{"compound": "KTaO3", "space_group": "Pm-3m", "system": "+2.4% shear strain between [110] and [001]", "experimental value": "unstrained KTaO3 (Pm-3m): band gap = 3.6 eV (powder, diffuse reflectance absorption spectroscopy)", "method": "hybrid DFT (HSE06)", "theoretical band gap Eg [eV]": 3.47}
{"compound": "Hg₃S₄Se₂Zn₃", "space_group": "Cm", "method": "r2SCAN+SOC", "reciprocal of the direction-averaged inverse hole effective mass [m0]": 0.231}
{"compound": "InMnNO", "space_group": "Pmc2₁", "method": "DFT (LDA)", "remark": "not the ground state", "near-Fermi-level density of states (DOS, window half-width ≈ 0.2 eV) [states/eV per atom]": 0.177, "degree of spin polarisation around EF [%]": 59.29, "highest spin moment of any atom [μ_B]": 4.172}
{"compound": "ScNi4Au", "space_group": "F-43m", "method": "hybrid DFT (HSE06)", "enthalpy of formation [eV atom⁻¹]": -0.32}
{"compound": "ordered Si₂.₅Ge₁.₅C", "space_group": "Cm", "method": "DFT (r2SCAN)", "lowest Γ-point phonon frequency excluding acoustic modes (imaginary reported as negative) [cm-1]": 98.37}
{"compound": "L12 NiAu3", "space_group": "Pm-3m", "method": "OFR2", "remark": "doubtful", "Fermi velocity averaged over the Fermi surface [10⁵ m/s]": 4.433}
{"compound": "Pb2Be4S3Se3", "space_group": "P3m1", "method": "r2SCAN+rVV10", "theoretical band gap Eg [eV]": 0.00}
{"compound": "Sr2NF", "space_group": "R-3m", "system": "on the lattice of Ba2NF", "method": "DFT (LDA)", "theoretical lowest direct bandgap [eV]": 1.145}